We ran PBE+D3(BJ) on SnCuO₂ (P4mm) and found that its electronic density of states near the Fermi level (within about 0.2 eV) is 0.443 states/eV per atom and its average Fermi velocity is 3.219 10⁵ m/s.

We ran PBE on Zn3PBi (Pmm2) and found that its electronic density of states near the Fermi level (within about 0.2 eV) is 0.249 states/eV per atom.

Experiment gives Mn (I-43m) a volume of 12.20 Å³/atom (diffraction). When manganese metal (Im3̄m) is calculated with SevenNet-0 (machine-learned potential) (remark: not the ground state), the average volume per atom is 11.0 Å^3/atom.

We ran LDA on Zr2GeSiO8 (I-4) (-1% uniaxial strain along [100]) and found that its average volume per atom is 9.9 Å^3/atom.

When SiMo4Ge7 (Pm) (+1% biaxial strain in the (001) plane) is calculated with PBEsol, the average volume per atom is 15.5 Å^3/atom.

When LiLaZrTiO6 (P2/m) is calculated with HSE06, the calculated E_gap is 3.37 eV.

When SnGeSi₄N₈ (Pm) is calculated with GFN1-xTB (tight binding), the transverse elastic wave velocity in the polycrystal is 3.972 km/s and the elastic Debye temperature θD is 582.7 K.

Measurements on TiO2 (P42/mnm) find a highest zone-centre phonon of 828 cm⁻¹ (300 K, polarised Raman). When rutile titania is calculated with LDA (remark: without LO-TO splitting), the ω_max(Γ) is 816 cm^-1.

We ran PBEsol on hexagonal tungsten mononitride (P6̄m2) ([112̄0], [0001] shear strain component = +1.8%) and found that its average nearest-neighbor distance ⟨dNN⟩ is 2.168 angstrom, its smallest first-neighbour distance of nitrogen is 2.168 angstrom and its distance from N to its farthest first-shell neighbor is 2.202 angstrom.

We ran PBEsol on a 2D form of Nb₂S₃Se (under an in-plane biaxial strain of +1.2%) and found that its electronic density of states near the Fermi level (within about 0.2 eV) is 0.835 states/eV per atom, its E(ε) − E(0) is 3.431 meV per atom and its avg. in-plane σ2D (tension > 0) is 1.614 N/m.

When PbZrO3 (Amm2) (-1.2% biaxial strain in the (001) plane) is calculated with PBEsol, the calculated E_gap is 2.61 eV.

When MgSnO2 (P4mm) is calculated with PBE+D3(BJ), the lattice parameter along the a axis is 3.865 angstrom, the lattice parameter c is 4.578 angstrom, the theoretical density is 4.249 g/cm³, the average nearest-neighbor distance ⟨dNN⟩ is 2.055 angstrom, the smallest first-neighbour distance of oxygen is 2.001 angstrom and the distance from O to its farthest first-shell neighbor is 2.220 angstrom.

We ran r2SCAN+rVV10 on a 2D form of MnSb₂F₁₂ (uniaxial strain of +1.5% in the sheet plane, transverse to the shortest primitive vector, no Poisson relaxation) and found that its largest on-site spin moment is 4.260 μB.

When TiCoNi3Si10 (R3m) is calculated with PET-OMat-S (machine-learned potential), the E_form is -0.36 eV/atom.

We ran PBEsol on LiBaAs (P6̄m2) and found that its average volume per atom is 26.4 Å^3/atom.

We ran PBE on lutetium tantalate (P4̄m2) (remark: doubtful) and found that its calculated minimum direct band gap is 2.760 eV.